Calculated properties

At the r2SCAN+rVV10 level, the TiN(100)/rhombohedral GeTe(11-20) interface shows a shortest distance across of 2.82 Å and an interface dipole of -1.48 eV.
At the r2SCAN+rVV10 level, the Pt(100)/BiOCl(001) interface, fit 2 (remark: this method failed a lab check: work of separation) shows a work of separation of 0.568 J/m².
At the r2SCAN level, the (012) face of W9Nb (P2/m) shows a work function of 4.22 eV.
At the r2SCAN+rVV10 level, the Pt(001)/CaO(001) interface shows a spacing of 2.44 Å.
According to r2SCAN+rVV10, the IrO2(100)/Cu(111) interface, fit 2 has a work of separation of 2.54 J/m², a shortest distance across of 1.93 Å and a contact potential of 1.19 eV.
At the r2SCAN+rVV10 level, the RhSi(100)/SnO2(100) interface, fit 3 (remark: this method failed a lab check: work of separation) shows a work of separation of 1.65 J/m².
According to r2SCAN+rVV10 with HSE06 band edges, the Rh2P(100)/NaCl(100) interface, fit 2 (remark: this method failed a lab check: a barrier's change between two metals on one substrate) has an electron barrier of 1.69 eV and a hole barrier of 5.00 eV.
At the r2SCAN+rVV10 with HSE06 band edges level, the LiBr(110)/ZnSiAs2(110) interface, fit 2 shows a valence offset (film less substrate) of -3.02 eV and a conduction offset (film less substrate) of 1.42 eV.
According to r2SCAN+rVV10, the NbSe2(0001)/Ta2C(0001) interface, fit 2 has a work of separation of 2.56 J/m², a shortest distance across of 2.51 Å and a contact potential of 0.820 eV.
In the lab, HgTe (F-43m) shows a band gap of 0 eV (a semimetal, at an unstated temperature). In the lab, HgTe (phase not stated) shows a band gap of 0.0 eV (zero-gap material). At the HSE06 level, HgTe (P3221) shows a calculated least direct gap of 1.19 eV and a calculated band gap with spin-orbit coupling of 0.90 eV.
At the r2SCAN+rVV10 level, a stack of two AlOCl monolayers shows a work of separation of 0.231 J/m², a shear stiffness of 18.7 GPa/nm and a gap between the layers' outermost nuclei of 2.81 Å.
At the r2SCAN+rVV10 level, the rhombohedral Al2O3(0001)/WSe2(0001) interface shows a work of separation of 0.410 J/m², a shortest distance across of 2.90 Å and an interface dipole of 0.489 eV.
At the r2SCAN+rVV10 level, the Ba3SnO(100)/TiW(111) [bcc (111)] interface, fit 3 shows a work of separation of 1.90 J/m², a shortest distance across of 1.93 Å and a contact potential of -0.623 eV.
At the r2SCAN+rVV10 level, the bcc W(100)/MgO(100) interface shows a shortest distance across of 2.36 Å and an interface dipole of 2.52 eV.
According to r2SCAN, the (110) surface of Sr2BeSi2O7 (C2/c) has an ionization energy of 6.44 eV.
At the r2SCAN+rVV10 level, the AlF3(01-12)/SiO2(001) (I-42d) interface shows a shortest distance across of 1.67 Å and an interface dipole of 0.695 eV.